DFT results

With PET-OMat-S (machine-learned potential), we obtain for Ag3Cu3Al2 (space group Pmm2) an isotropic shear modulus μ (Hill approximation) of 28.22 GPa and a VRH-averaged elastic modulus E of 77.95 GPa.
Calculations on hexagonal Al1 C1 Nb1 Ti1 (space group #187) (+1.6% biaxial strain parallel to (0001), zero out-of-plane strain) with PET-OMAD-S (machine-learned potential) yield a strain energy per atom of 7.544 meV per atom and an average in-plane normal stress (+ tensile, − compressive) of 5.204 GPa.
With PBE, we obtain for monoclinic HfZrO4 (HZO) (space group #7) an enthalpy of formation of -3.5 eV per atom.
Calculations on trigonal Cd1 Mg1 S4 Zn2 (space group #156) (uniaxially strained by -3% along [0001]) with PBE yield a volume of 22 Å^3/atom.
Calculations on hexagonal Au1 C6 (space group #191) (under an applied pressure of 6 GPa) with PBEsol yield a relative volume variation of -11.65 %.
With PBEsol, we obtain for orthorhombic Si4 Ti1 V1 (space group #38) (+1.2% (010) biaxial strain) a volume of 14 Å^3/atom.
Calculations on cubic C1 Co3 Li1 (space group #221) (ferromagnetically ordered) with PBEsol yield a density of states N(E) averaged over approximately E_F ± 0.2 eV of 0.995 states/eV per atom, a spin polarization ratio near the Fermi energy of -79.88 % and a largest single-site spin moment (m_max) of 0.702 μB.
With PBEsol, we obtain for rhombohedral Si7 Sn3 (space group #160) an enthalpy of formation of 0.1 eV per atom.
Calculations on trigonal Re2 Se1 Te7 W2 (space group #156) with LDA yield a theoretical band gap of 0.0 eV.
In experiments on Co (Fm-3m), the Young's modulus is 199.7 GPa (β (fcc), 298 K) and the C11 is 225 GPa (298 K). In experiments on Co (P63/mmc), the shear modulus is 77.5 GPa (0 K). With PBE, we obtain for cubic Co (cobalt) (space group #225) a density of states N(E) averaged over approximately E_F ± 0.2 eV of 1.182 states/eV per atom, a mean Fermi speed of 3.728 10⁵ m/s, a spin polarization ratio near the Fermi energy of -73.58 %, an isotropic shear modulus μ (Hill approximation) of 103.5 GPa, a VRH-averaged elastic modulus E of 267.5 GPa and a single-crystal elastic constant C11 of 296.6 GPa.
Calculations on MnPtNi6 (space group P4/mmm) with PET-OMat-S (machine-learned potential) yield a lowest zone-centre optic mode frequency (negative when imaginary) of 117.1 cm⁻¹.
With MACE-MPA-0 (machine-learned potential), we obtain for tetragonal In1 Li1 O1 (space group #123) a lowest zone-centre optic mode frequency (negative when imaginary) of 84.89 cm⁻¹.
Experiment gives LuAu (Pm-3m) a volume of 21.35 Å³/atom (diffraction). With SevenNet-0 (machine-learned potential), we obtain for CsCl-type LuAu a volume of 22 Å^3/atom.
Calculations on tetragonal Bi1 O6 Ru2 Sc1 (space group #123) with PBEsol yield an enthalpy of formation of -1.2 eV per atom.
Calculations on Ta3SnSe6 (space group P63/mcm) with MACE-MPA-0 (machine-learned potential) yield an isotropic shear modulus μ (Hill approximation) of 31.58 GPa, a VRH-averaged elastic modulus E of 80.23 GPa, a single-crystal elastic constant C11 of 123.3 GPa, a single-crystal elastic constant C12 of 40.51 GPa, a single-crystal elastic constant C13 of 32.08 GPa and a single-crystal elastic constant C33 of 80.65 GPa.
Calculations on hexagonal Ge3 P4 (space group #176) with PBE yield a B_0 of 49 GPa.
With PBE, we obtain for Hf2Ge (space group I4/mcm) (+1% biaxial strain in the (001) plane) a volume of 20 Å^3/atom.
Calculations on hexagonal WC (space group P-6m2) (+1.2% shear strain between [1-100] and [11-20]) with PBEsol (remark: without LO-TO splitting) yield a top zone-centre optical mode of 625 cm⁻¹.
With PBE+D3(BJ), we obtain for rhombohedral C1 Ge2 Si2 (space group #160) (-3% (0001) biaxial strain) a density of states N(E) averaged over approximately E_F ± 0.2 eV of 0.218 states/eV per atom.
Calculations on rhombohedral C5 Nb1 Ta4 (space group #166) (uniaxially strained by -1% along [0001]) with SevenNet-0 (machine-learned potential) yield a volume of 11 Å^3/atom.
With PBE, we obtain for trigonal Al7 Ga1 N8 (space group #156) (-1.5% (0001) biaxial strain) a theoretical smallest valence-to-conduction band gap at the same k-point of 3.401 eV.
With r²SCAN, we obtain for hexagonal Al1 Hf1 (space group #187) a lowest zone-centre optic mode frequency (negative when imaginary) of 159.3 cm⁻¹.
With PBE, we obtain for orthorhombic BaSrTi2O6 (BST50) (space group #38) an average electron effective mass of 0.65 m_e.
With optB88-vdW, we obtain for monoclinic Hf4 Se5 Te3 (space group #8) (Cm-ordered, unlike-pair fraction 54%) a theoretical band gap of 0.0 eV.